Formula & Space group & Case & Method & Remark & Result & measured \\
\hline
ordered Hg0.25Zn0.75Se & I-42m & - & TASK & - & calculated band gap 1.82 eV & - \\
Ti8N5 & C2/m & - & DFT (r2SCAN) & - & D_calc 4.99 g cm⁻³; E_compound − E_competing phases 14 meV per atom; atomization energy per atom 6.34 eV atom⁻¹; density of states at the Fermi level 0.43 per eV per atom & - \\
Sc3Ge4 & Cmcm & (010) surface & DFT (r2SCAN) & on (010), N next to Sc, H to Ge & E_ads(dissociated NH3, adjacent fragments, r2SCAN) -1.12 eV & - \\
Sr4Ca11TiO16 & I4/mmm & - & r2SCAN0 & - & enthalpy of formation -3.06 eV atom⁻¹ & - \\
KAu4Sn2 & I-4c2 & - & DFT (r2SCAN) & - & cell volume per atom 23.6 Å^3/atom & volume = 22.86 Å³/atom (diffraction) \\
Cr2TiO5 & Cmcm & - & HSE06 (on a learned potential's structures, which DFT didn't relax again where its forces were small, with any size correction from that potential's own relaxations, and in HSE06's lattice) & - & lowest barrier to long-range interstitial Cu migration with the HSE06 hybrid functional 0.694 eV & - \\
PrCrF6 & Fm-3m & - & r2SCAN+U & - & cell volume per atom 18.7 Å^3/atom & - \\
δ′-SrSiO3(001) surface & - & - & DFT (r2SCAN) & - & ionization potential (IP) 6.19 eV & - \\
delafossite LaCuO2 & R-3m & - & the study of doping limits (r2SCAN, against HSE06's band edges) & - & n-type pinning energy below the CBM 1.26 eV; VBM-referenced Fermi energy at the hole-doping limit 0.48 eV & - \\
ordered Ga0.5Al0.5N & P3m1 & - & r2SCANh & - & enthalpy of formation -1.16 eV atom⁻¹ & - \\
Mn5Fe3 & Cmmm & (010) surface & DFT (r2SCAN) & - & γ_surf 2.21 J m⁻² & - \\
LiCdBO3 & P-1 & - & DD-RSH-CAM with spin-orbit coupling & - & calculated band gap 6.23 eV & - \\